DFT results

crystal  space group  case  method  result  measured
Co<sub>2</sub>IrNi  P3m1  -  PBEsol  lattice constant a 2.583 Å; c 8.068 Å; ρ 13.14 g/cm^3; average nearest-neighbour interatomic distance 2.462 Å  -
B<sub>2</sub>MnV  Amm2  -  PBEsol  lattice constant a 2.922 Å; cell parameter along the b axis 2.986 Å; c 7.729 Å; ρ 6.279 g/cm^3; average nearest-neighbour interatomic distance 1.975 Å  -
beta-BiI  C2/m  -  PBE+D3(BJ)  lattice constant a 14.55 Å; cell parameter along the b axis 4.371 Å; c 10.48 Å; ρ 7.077 g/cm^3; average nearest-neighbour interatomic distance 3.088 Å; conventional unit cell angle β 108.9 deg  a = 14.251, b = 4.43, c = 19.976 Å (single crystal, 300 K, single-crystal X-ray diffraction, on the paper's own axes)
BaF<sub>7</sub>NiY  C2/c  -  PBE+U  lattice constant a 10.02 Å; cell parameter along the b axis 9.856 Å; c 7.564 Å; conventional unit cell angle β 128.6 deg  -
W2CoPtP2  Pmn21  -1.5% biaxial strain in the (001) plane  PBE  lattice constant a 3.903 Å; cell parameter along the b axis 5.734 Å; c 7.139 Å; ρ 14.21 g/cm^3; average nearest-neighbour interatomic distance 2.261 Å; shortest Co–neighbor distance in the first coordination shell 2.177 Å  -
C<sub>2</sub>Ge<sub>3</sub>Si<sub>5</sub>  I-4m2  -  PBE  lattice constant a 3.571 Å; c 25.98 Å; ρ 3.833 g/cm^3; average nearest-neighbour interatomic distance 2.155 Å; shortest Si–neighbor distance in the first coordination shell 2.039 Å; longest Si–neighbour distance in the first coordination sphere 2.326 Å  -
C<sub>4</sub>SiSn<sub>3</sub>  P-43m  P-42m order  PBE  lattice constant a 4.902 Å; ρ 6.095 g/cm^3; average nearest-neighbour interatomic distance 2.034 Å  -
As<sub>2</sub>GaIn<sub>2</sub>P  P3m1  -  PBE  lattice constant a 4.216 Å; c 20.73 Å; ρ 4.996 g/cm^3; average nearest-neighbour interatomic distance 2.545 Å  -
In<sub>2</sub>PSb  R3m  -  PBEsol  lattice constant a 4.379 Å; c 21.58 Å; ρ 5.316 g/cm^3; average nearest-neighbour interatomic distance 2.619 Å  -
ScTaSb2Cl2  P2/m  at 4 GPa  PBE+D3(BJ)  lattice constant a 6.307 Å; cell parameter along the b axis 3.087 Å; c 6.552 Å; ρ 7.056 g/cm^3; average nearest-neighbour interatomic distance 2.610 Å  -
PbSeSnTe  P4/mmm  +3% biaxial strain in the (001) plane  PBE  lattice constant a 4.616 Å; c 6.274 Å; ρ 6.613 g/cm^3; average nearest-neighbour interatomic distance 3.137 Å; shortest Te–neighbor distance in the first coordination shell 3.137 Å; longest Te–neighbour distance in the first coordination sphere 3.264 Å  -
MoN<sub>2</sub>W  Pmm2  -1% biaxial strain in the (100) plane  PBE  lattice constant a 2.888 Å; cell parameter along the b axis 2.848 Å; c 4.931 Å; ρ 12.60 g/cm^3; average nearest-neighbour interatomic distance 2.166 Å; shortest N–neighbor distance in the first coordination shell 2.145 Å  -